Simulation summary

Calculations on Hf5SiN8 in I-4 (at p = 8 GPa) with HSE06@PBE yield a calculated Eg (direct) of 2.622 eV. With PBE+D3(BJ), we obtain for 1T-TiSe2 in P-3m1 (-3.6% biaxial strain in the (0001) plane, other dimensions held) a mean NN distance of 2.513 Å, a d_min(Ti–first shell) of 2.513 Å and a maximum first-shell bond length around titanium of 2.513 Å. With LDA, we obtain for W2Sn2S5Se3 in Cm a calculated E_gap of 0.00 eV. With MS2, we obtain for Pb3Ge5 in C222 a calculated E_gap of 0.00 eV. Calculations on Ga8P7Sb in Cm (uniaxially strained by +3% along [010]) with PBE yield a calculated E_gap of 0.32 eV. Calculations on 2H-SiC (-1.2% isotropic strain within the (10-10) plane) with MEAM (force field) yield an E_strain of 4.957 meV atom⁻¹ and an average in-plane normal stress (+ tensile, − compressive) of -6.480 GPa. With r2SCAN, we obtain for Mn3Si in Fm-3m a magnetization M of 0.75 μ_B/atom. With LAK, we obtain for HfWO4 in P2_1 a calculated E_gap of 0.00 eV. Calculations on hexagonal La2O2S in P-3m1 (-1.2% isotropic strain within the (11-20) plane) with PBEsol yield a strain component in the direction normal to (11-20) of 1.087 %. Calculations on K2WF4Cl2 in P4/mmm with PBEsol yield a volume of 19.7 Å^3/atom. Calculations on Sc2TaNbO8 in Immm with PBE yield an electron band mass of 1.00 m_0. In experiments on InP (F-43m), the highest zone-centre phonon is 304 cm⁻¹ (at room temperature, by Raman scattering, on a single crystal). Calculations on zinc-blende InP in F-43m (+2% isotropic strain within the (001) plane) with PET-OMat-S (machine-learned potential) (remark: without LO-TO splitting) yield a top zone-centre optical mode of 278 cm⁻¹. Calculations on B2 NiAl in Pm-3m (+1.6% biaxial strain in the (110) plane, other dimensions held) with PBEsol (remark: without LO-TO splitting) yield a top zone-centre optical mode of 295 cm⁻¹. Experiment gives TiAl (phase not stated) at ambient pressure a band gap of 0 eV (metallic, no gap). Calculations on TiAl in P-6m2 (at p = 12 GPa) with r2SCAN yield a calculated E_gap of 0.00 eV. With PBEsol, we obtain for Hg3ZnSeTe3 in R3m (using the Cd3ZnSeTe3 cell parameters) a calculated E_gap of 0.00 eV. Calculations on Cd2MnO4 in Fmmm with PBEsol yield a calculated E_gap of 0.00 eV.